{"formula": "Au2MgSnTe4", "sg": "I-42m", "case": "at 1 GPa", "xc": "DFT (PBEsol)", "average volume per atom [Å3/atom]": 32}
{"formula": "CdCl2", "sg": "R-3m, rhombohedral", "experimental value": "volume 24.94 Å³/atom (diffraction)", "xc": "rev-vdW-DF2", "average volume per atom [Å3/atom]": 25}
{"formula": "PbSiGe2", "sg": "P3m1, trigonal", "case": "-2% biaxial strain in the (11-20) plane", "xc": "DFT (PBE)", "average volume per atom [Å3/atom]": 27}
{"formula": "Ga2AsBr", "sg": "R3m, rhombohedral", "xc": "DFT-LDA", "average volume per atom [Å3/atom]": 26}